compound & symmetry & system & theory & result & expt. \\
\hline
trigonal CdHgS2 & #156 & SL with (m, n) = (3, 3) & PBE & theoretical density 5.916 g/cm^3; avg. NN distance r_NN 2.578 angstrom; lattice parameter a 4.218 angstrom; lattice constant c 20.61 angstrom; mean nearest-neighbour (NN) distance of cadmium for a coordination number of 4 2.572 angstrom; mean nearest-neighbour (NN) distance of mercury for a coordination number of 4 2.590 angstrom & - \\
AgNi2Sn & Pmm2 & - & PBEsol & theoretical density 10.00 g/cm^3; avg. NN distance r_NN 2.648 angstrom; lattice parameter a 4.346 angstrom; lattice parameter b 5.396 angstrom; lattice constant c 4.871 angstrom; mean nearest-neighbour (NN) distance of nickel for a coordination number of 12 2.718 angstrom & - \\
monoclinic InGaAl2P4 & #6 & SL with (m, n) = (2, 2) & LDA & theoretical density 3.565 g/cm^3; avg. NN distance r_NN 2.366 angstrom; lattice parameter a 6.742 angstrom; lattice parameter b 3.897 angstrom; lattice constant c 12.85 angstrom; conventional unit-cell parameter β 90.08 deg & - \\
tetragonal V2TaNbO8 & #115 & SL with (m, n) = (1, 1) & PBEsol & theoretical density 5.803 g/cm^3; avg. NN distance r_NN 1.972 angstrom; lattice parameter a 3.866 angstrom; lattice constant c 9.645 angstrom; mean nearest-neighbour (NN) distance of niobium for a coordination number of 6 1.981 angstrom; mean nearest-neighbour (NN) distance of tantalum for a coordination number of 6 1.977 angstrom & - \\
trigonal Li2F & #164 & - & PBEsol & theoretical density 1.543 g/cm^3; avg. NN distance r_NN 2.017 angstrom; lattice parameter a 2.853 angstrom; lattice constant c 5.019 angstrom; mean nearest-neighbour (NN) distance of lithium for a coordination number of 3 2.017 angstrom & - \\
cubic RuCoZnSi & #216 & - & PBEsol & theoretical density 8.952 g/cm^3; avg. NN distance r_NN 2.481 angstrom; lattice parameter a 5.729 angstrom; mean nearest-neighbour (NN) distance of silicon for a coordination number of 8 2.481 angstrom & - \\
tetragonal Zr2Ta2C2PN & #123 & SL with (m, n) = (1, 1) & PBEsol & theoretical density 9.940 g/cm^3; avg. NN distance r_NN 2.241 angstrom; lattice parameter a 3.326 angstrom; lattice constant c 9.261 angstrom; mean nearest-neighbour (NN) distance of nitrogen for a coordination number of 6 2.285 angstrom; mean nearest-neighbour (NN) distance of phosphorus for a coordination number of 6 2.395 angstrom & - \\
GaZnSb & F-43m & - & PBEsol & theoretical density 6.279 g/cm^3; avg. NN distance r_NN 2.805 angstrom; lattice parameter a 6.477 angstrom; mean nearest-neighbour (NN) distance of gallium for a coordination number of 8 2.805 angstrom & - \\
SnGeSi4 & I-4m2 & 1 + 1 superlattice & PBEsol & theoretical density 3.725 g/cm^3; avg. NN distance r_NN 2.414 angstrom; lattice parameter a 3.992 angstrom; lattice constant c 16.99 angstrom; mean nearest-neighbour (NN) distance of germanium for a coordination number of 4 2.420 angstrom; mean nearest-neighbour (NN) distance of tin for a coordination number of 4 2.550 angstrom & - \\
tetragonal CuGaSeS & #81 & SL with (m, n) = (2, 2) & PBE & theoretical density 4.866 g/cm^3; avg. NN distance r_NN 2.356 angstrom; lattice parameter a 5.516 angstrom; lattice constant c 10.96 angstrom; mean nearest-neighbour (NN) distance of selenium for a coordination number of 4 2.438 angstrom; mean nearest-neighbour (NN) distance of sulfur for a coordination number of 4 2.333 angstrom & - \\
monoclinic ZrBr2Cl2 & #3 & SL with (m, n) = (2, 2) & PBE+D3(BJ) & theoretical density 3.530 g/cm^3; avg. NN distance r_NN 2.466 angstrom; lattice parameter a 6.566 angstrom; lattice parameter b 7.663 angstrom; lattice constant c 12.29 angstrom; conventional unit-cell parameter β 101.4 deg & - \\
trigonal RuPd & #164 & SL with (m, n) = (3, 3) & PBE & theoretical density 11.89 g/cm^3; avg. NN distance r_NN 2.692 angstrom; lattice parameter a 2.727 angstrom; lattice constant c 13.50 angstrom; mean nearest-neighbour (NN) distance of palladium for a coordination number of 12 2.764 angstrom; mean nearest-neighbour (NN) distance of ruthenium for a coordination number of 12 2.709 angstrom & - \\
triclinic Nb2Mo2W2IrPt & #1 & SL with (m, n) = (2, 2) & r²SCAN & theoretical density 14.65 g/cm^3; avg. NN distance r_NN 2.571 angstrom; lattice parameter a 5.031 angstrom; lattice parameter b 5.038 angstrom; lattice constant c 5.064 angstrom; mean nearest-neighbour (NN) distance of molybdenum for a coordination number of 14 2.931 angstrom & - \\
rhombohedral ScGaO3 & #161 & - & PBEsol & theoretical density 5.088 g/cm^3; avg. NN distance r_NN 1.960 angstrom; lattice parameter a 5.173 angstrom; lattice constant c 13.75 angstrom; mean nearest-neighbour (NN) distance of scandium for a coordination number of 6 2.114 angstrom & - \\
tetragonal CoRh & #129 & SL with (m, n) = (2, 2) & PBE & theoretical density 10.67 g/cm^3; avg. NN distance r_NN 2.533 angstrom; lattice parameter a 2.653 angstrom; lattice constant c 7.157 angstrom; mean nearest-neighbour (NN) distance of cobalt for a coordination number of 12 2.573 angstrom; mean nearest-neighbour (NN) distance of rhodium for a coordination number of 12 2.655 angstrom & - \\
monoclinic Ga2AlInAs2Sb2 & #6 & SL with (m, n) = (2, 2) & PBEsol & theoretical density 5.199 g/cm^3; avg. NN distance r_NN 2.523 angstrom; lattice parameter a 8.491 angstrom; lattice parameter b 4.243 angstrom; lattice constant c 11.96 angstrom; conventional unit-cell parameter β 90.06 deg & - \\
monoclinic PdPtAs4 & #5 & SL with (m, n) = (2, 2) & PBEsol & theoretical density 8.549 g/cm^3; avg. NN distance r_NN 2.422 angstrom; lattice parameter a 7.106 angstrom; lattice parameter b 6.189 angstrom; lattice constant c 10.65 angstrom; conventional unit-cell parameter β 94.14 deg & - \\
ferroelectric orthorhombic zirconium oxide & - & - & PBEsol & theoretical density 6.070 g/cm^3; avg. NN distance r_NN 2.068 angstrom; lattice parameter a 5.258 angstrom; lattice parameter b 5.054 angstrom; lattice constant c 5.074 angstrom; mean nearest-neighbour (NN) distance of zirconium for a coordination number of 7 2.156 angstrom & a = 5.26, b = 5.068, c = 5.077 Å (diffraction, on the paper's own axes); ZrO2 (monoclinic, P21/c): density = 5.83 g/cm³ (theoretical (fully dense)) \\
trigonal Hf2Mo2CN3 & #156 & - & PBE & theoretical density 11.14 g/cm^3; avg. NN distance r_NN 2.227 angstrom; lattice parameter a 3.002 angstrom; lattice constant c 11.51 angstrom; mean nearest-neighbour (NN) distance of hafnium for a coordination number of 6 2.293 angstrom & - \\
orthorhombic Y2Ir2MgAl & #51 & SL with (m, n) = (2, 2) & PBEsol & theoretical density 9.154 g/cm^3; avg. NN distance r_NN 2.763 angstrom; lattice parameter a 5.695 angstrom; lattice parameter b 5.390 angstrom; lattice constant c 14.51 angstrom; mean nearest-neighbour (NN) distance of aluminum for a coordination number of 6 2.655 angstrom & - \\
monoclinic Ta2HfNbV2C4 & #6 & SL with (m, n) = (1, 1) & r²SCAN & theoretical density 10.64 g/cm^3; avg. NN distance r_NN 2.140 angstrom; lattice parameter a 5.395 angstrom; lattice parameter b 3.112 angstrom; lattice constant c 7.498 angstrom; conventional unit-cell parameter β 103.8 deg & - \\
hexagonal strontium digermanide & #191 & - & LDA & theoretical density 5.369 g/cm^3; avg. NN distance r_NN 2.797 angstrom; lattice parameter a 4.384 angstrom; lattice constant c 4.328 angstrom; mean nearest-neighbour (NN) distance of strontium for a coordination number of 12 3.330 angstrom & - \\
AlGaN2 & P-3m1 & 4 + 4 superlattice & PBE & theoretical density 4.772 g/cm^3; avg. NN distance r_NN 1.915 angstrom; lattice parameter a 3.316 angstrom; lattice constant c 18.23 angstrom; mean nearest-neighbour (NN) distance of aluminum for a coordination number of 5 2.001 angstrom; mean nearest-neighbour (NN) distance of gallium for a coordination number of 5 2.120 angstrom & - \\
In2AlGaN4 & Pm & 2 + 2 superlattice & PBEsol & theoretical density 6.093 g/cm^3; avg. NN distance r_NN 1.976 angstrom; lattice parameter a 5.803 angstrom; lattice parameter b 3.317 angstrom; lattice constant c 10.83 angstrom; conventional unit-cell parameter β 90.00 deg & - \\
monoclinic HfZrTi2Ge4 & #10 & SL with (m, n) = (2, 2) & PBEsol & theoretical density 7.997 g/cm^3; avg. NN distance r_NN 2.686 angstrom; lattice parameter a 4.712 angstrom; lattice parameter b 3.801 angstrom; lattice constant c 15.21 angstrom; conventional unit-cell parameter β 90.11 deg & - \\
tetragonal tungsten digermanide & #139 & - & LDA & theoretical density 12.47 g/cm^3; avg. NN distance r_NN 2.655 angstrom; lattice parameter a 3.283 angstrom; lattice constant c 8.133 angstrom; mean nearest-neighbour (NN) distance of germanium for a coordination number of 10 2.697 angstrom & density = 12.1 g/cm³ (MoSi2 type, X-ray density, Ge-rich limit of homogeneity range, X-ray powder diffraction), a = 3.32, c = 8.192 Å (MoSi2 type, Ge-rich limit of homogeneity range, quenched from 77 kbar synthesis, X-ray powder diffraction) \\
trigonal TaSnC2 & #156 & SL with (m, n) = (4, 4) & PBEsol & theoretical density 9.077 g/cm^3; avg. NN distance r_NN 2.107 angstrom; lattice parameter a 3.485 angstrom; lattice constant c 22.52 angstrom; mean nearest-neighbour (NN) distance of tantalum for a coordination number of 4 2.095 angstrom; mean nearest-neighbour (NN) distance of tin for a coordination number of 4 2.161 angstrom & - \\
monoclinic MgZnSi2O6 & #8 & SL with (m, n) = (1, 1) & PBE & theoretical density 4.088 g/cm^3; avg. NN distance r_NN 1.773 angstrom; lattice parameter a 12.15 angstrom; lattice parameter b 2.862 angstrom; lattice constant c 5.878 angstrom; conventional unit-cell parameter β 106.1 deg & - \\
trigonal YAl2SiGe & #156 & SL with (m, n) = (1, 1) & PBEsol & theoretical density 4.052 g/cm^3; avg. NN distance r_NN 2.591 angstrom; lattice parameter a 4.202 angstrom; lattice constant c 6.528 angstrom; mean nearest-neighbour (NN) distance of germanium for a coordination number of 4 2.531 angstrom; mean nearest-neighbour (NN) distance of silicon for a coordination number of 4 2.501 angstrom & - \\
orthorhombic Cd2Hg2S3Se & #38 & SL with (m, n) = (1, 1) & PBE & theoretical density 6.054 g/cm^3; avg. NN distance r_NN 2.596 angstrom; lattice parameter a 4.267 angstrom; lattice parameter b 8.550 angstrom; lattice constant c 12.05 angstrom; mean nearest-neighbour (NN) distance of cadmium for a coordination number of 4 2.601 angstrom & - \\
ZnCdSeTe & Pmm2 & 3 + 3 superlattice & PBEsol & theoretical density 5.734 g/cm^3; avg. NN distance r_NN 2.585 angstrom; lattice parameter a 4.269 angstrom; lattice parameter b 4.285 angstrom; lattice constant c 18.25 angstrom; mean nearest-neighbour (NN) distance of cadmium for a coordination number of 4 2.699 angstrom & - \\
monoclinic TaWGeSi3 & #8 & - & r²SCAN & theoretical density 10.06 g/cm^3; avg. NN distance r_NN 2.637 angstrom; lattice parameter a 8.673 angstrom; lattice parameter b 3.269 angstrom; lattice constant c 6.552 angstrom; conventional unit-cell parameter β 112.0 deg & - \\